DFT results

When Fe2PtPd (space group P4/mmm) (biaxially strained by -2% in the (100) plane) is calculated with MACE-MPA-0 (machine-learned potential), the volume is 13.8 Å³/atom.
We ran LDA on ordered In0.5Ga0.5Se (space group P-6m2) and found that its volume is 25.6 Å³/atom.
When TaWSe4 (space group P-6m2) is calculated with PBE+D3(BJ), the volume is 20.6 Å³/atom.
When Ge3C (space group Pmn21) is calculated with PET-OMAD-S (machine-learned potential), the volume is 16.8 Å³/atom.
When FeCo9 (space group P-6m2) is calculated with MACE-MPA-0 (machine-learned potential), the volume is 11.0 Å³/atom.
We ran PBEsol on Pb2HfSnO6 (space group P4/mmm) and found that its volume is 13.7 Å³/atom.
When wurtzite cadmium telluride (space group P63mc) is calculated with WC, the volume is 34.4 Å³/atom. As measured, CdTe (F-43m) has a volume of 34.01 Å³/atom (diffraction).
When K2NiF4-type Sr2ZrO4 (at 4 GPa) is calculated with PBEsol, the volume is 14.8 Å³/atom.
We ran rigid-ion Morse (force field) on Sr2ZrSnO6 (space group Amm2) (remark: doubtful) and found that its volume is 14.0 Å³/atom.
We ran MACE-MPA-0 (machine-learned potential) on V2S5 (space group Cmmm) (at 1.5 GPa) and found that its volume is 21.1 Å³/atom.
When ordered Sc0.5Al0.5N (space group R-3m) (under uniaxial strain of +3% in the [11-20] direction) is calculated with r2SCAN, the volume is 10.0 Å³/atom.
When HfSnO4 (space group Cmmm) is calculated with LDA, the volume is 12.0 Å³/atom.
When ordered AgCl0.25I0.75 (space group P3m1) is calculated with PBE+D3(BJ), the volume is 29.4 Å³/atom.
We ran SevenNet-l3i5 (machine-learned potential) on Ba2ScSbO6 (space group P4/mmm) and found that its volume is 14.5 Å³/atom.
When Tl2Cr4O9 (space group P-3c1) is calculated with PBE+U, the volume is 11.8 Å³/atom.
We ran r2SCAN on TaRu3 (space group Pm-3m) (+0.5% uniaxial strain along [110]) and found that its volume is 14.6 Å³/atom.